DFT results

GGA-PBEsol run on SnAuPd (I4/mmm, #139) (remark: without LO-TO splitting) finished: ω_max(Γ) = 170 cm^-1
PET-OMat-S (machine-learned potential) run on alpha-copper gallium oxide, biaxial ε_∥ = -1.2%, (0001) plane finished: cell volume per atom = 11.2 A^3/atom; vs measured: unstrained CuGaO2 (R-3m): volume = 11.32 Å³/atom (diffraction)
GGA-PBEsol run on rhombohedral sodium azide finished: E_f = -0.18 eV/atom; vs measured: formation enthalpy = 21.7 kJ/mol (298.15 K)
r²SCAN run on CaSr₂N₂ (I4/mmm, #139) finished: volumetric mass density = 3.613 g/cm³, average distance from each atom to its closest neighbor = 2.456 Å, cell parameter a = 3.823 Å, cell length c = 15.31 Å, mean bond length between the Ca site and its 2 nearest neighbours = 2.297 Å
GGA-PBEsol run on AlCuRu₂ (Pmm2, #25) finished: theoretical energy band gap = 0.00 eV
r2SCAN+D3(BJ) run on Be₂SeS (P4̄m2, #115) finished: mixing enthalpy with respect to F4̄3m BeSe and F4̄3m BeS = 15.16 meV/atom
vdW-DF-C09 run on GaSrGeH (P3m1, #156), biaxial ε_∥ = +1%, (0001) plane (remark: doubtful: the gap is so narrow that the bands may be crossed or inverted) finished: theoretical energy band gap = 0.14 eV
r²SCAN run on fcc platinum finished: electron-phonon coupling strength λ = 0.696, electron mean free path (EMFP) at 300 K = 5.072 nm; vs measured: electron–phonon coupling constant = 0.6 (empirical, from tunnelling, Tc and specific heat)
GGA-PBE run on zinc-blende boron phosphide, at p = 12 GPa finished: orientationally averaged effective hole mass (harmonic average) = 0.287 m_0
GGA-PBE run on CuAl (P4/mmm, #123) finished: electronic density of states near the Fermi level (within about 0.4 eV) = 0.298 states/eV per atom
PET-MAD-S 1.6 (machine-learned potential) run on face-centered cubic iridium, [001] axis strained uniaxially by +2.4% finished: cell volume per atom = 14.5 A^3/atom; vs measured: unstrained Ir (Fm-3m): volume = 14.15 Å³/atom (diffraction)
PBE+D4 run on AlBN2 (P-4m2) finished: theoretical smallest valence-to-conduction band gap at the same k-point = 3.094 eV
PBE0 run on Na3As-type lithium phosphide, +2% biaxial (0001) strain at constant perpendicular cell length finished: theoretical energy band gap = 2.03 eV
r2SCAN+D4 run on CdZnTe₂ (P4̄m2, #115) finished: cell volume per atom = 31.4 A^3/atom
GGA-PBE run on LiI (Fm-3m), +2% uniaxial strain along [001], other dimensions held finished: E_strain = 1.112 meV/atom, uniaxial stress (tension positive) = 0.617 GPa
r²SCAN run on RuAl (P6₃/mmc, #194) finished: elastic tensor component C13 = 157.6 GPa, elastic tensor component C33 = 369.2 GPa, elastic tensor component C44 = 124.8 GPa, isotropic Poisson ratio (VRH) = 0.274, longitudinal sound speed in the polycrystalline material = 6.792 km/s, transverse sound velocity v_t of the polycrystalline aggregate = 3.788 km/s; vs measured: RuAl (Pm-3m): Poisson's ratio = 0.28 (polycrystal, experimental column of Table 8)